Simulation summary

- Sr2YScAg4Zn4 (C2/m): MS-B86bl calculated VBM–CBM gap 0.00 eV
- α-quartz GeO2 (P3121): r²SCAN Hill-averaged shear modulus G_H 26.09 GPa, Hill-averaged Young's modulus 65.32 GPa, elastic tensor component C11 64.09 GPa, elastic tensor component C12 25.86 GPa, elastic tensor component C13 28.75 GPa [lab value: C11 64 GPa (single crystal, Brillouin scattering), C12 25.1 GPa (single crystal, Brillouin scattering), C13 32 GPa (single crystal, Brillouin scattering); GeO2 (amorphous): shear modulus 18 GPa; GeO2 (amorphous, vitreous): Young's modulus 45 GPa (77 K)]